DFT results

Q: What does MACE-MPA-0 (machine-learned potential) give for Ga4Pd2Sc (space group R-3m, #166)?
A: The volume is 17 Å3/atom.

Q: What does SevenNet-0 (machine-learned potential) give for AlIrO4 (space group I4_1md, #109) (under an applied pressure of 2.5 GPa)?
A: The volume is 10 Å3/atom.

Task: estimate the r2SCAN-L result for InTe2 (space group C2/m) (remark: doubtful: it relaxed to a cell whose proportions differ from the given one's by over 8%).
Answer: volume 34 Å3/atom

Q: What does AM05 give for MnTi2Se4 (space group C2/m) (spins parallel)?
A: The volume is 19 Å3/atom.

In experiments on ZrSe3 (P21/m), the volume is 23.89 Å³/atom (diffraction).
Q: What does LDA give for ZrSe3 (zirconium triselenide) (space group Cmcm, #63)?
A: The volume is 23 Å3/atom.

Q: What does HSE06 give for Cu4Pd4La3 (space group Immm, #71) (ε_[100] = +1.5%, uniaxial)?
A: The volume is 20 Å3/atom.

Task: estimate the GFN1-xTB (tight binding) result for Ga6AsP5 (space group C222, #21) (ε_[010] = +0.8%, uniaxial).
Answer: volume 23 Å3/atom

Task: estimate the PBEsol result for Ni2Mo2W (space group I4mm, #107) (ε_[001] = -0.8%, uniaxial).
Answer: volume 13 Å3/atom

Q: What does r2SCAN give for AuNi2Ti (space group P4/mmm, #123)?
A: The volume is 13 Å3/atom.

Q: What does r2SCAN+rVV10 give for WPo3Se8 (space group R-3m, #166)?
A: The volume is 29 Å3/atom.

Q: What does PBEsol give for SrCuCrS3 (space group Cmcm) (spins parallel)?
A: The volume is 18 Å3/atom.

Q: What does r2SCAN+rVV10 give for ordered Sn0.375Ge0.625Se (space group Cm, #8) (Cm ordering, 25% unlike pairs)?
A: The volume is 25 Å3/atom.

Task: estimate the PBEsol result for NiFe2Mn (space group P4/mmm, #123) (remark: doubtful).
Answer: volume 10 Å3/atom

Q: What does r2SCAN give for Co5B2 (space group C2/c) (remark: doubtful)?
A: The volume is 9 Å3/atom.

As measured, C7H6Cl4N2O2 (Cc) at ambient pressure has a volume of 13.28 Å³/atom (295 K, diffraction).
Task: estimate the LDA result for C7H6Cl4N2O2 (space group Cc, #9) (under an applied pressure of 4 GPa).
Answer: volume 10 Å3/atom

Task: estimate the BEEF-vdW result for In3AgNiRh (space group Amm2, #38).
Answer: volume 18 Å3/atom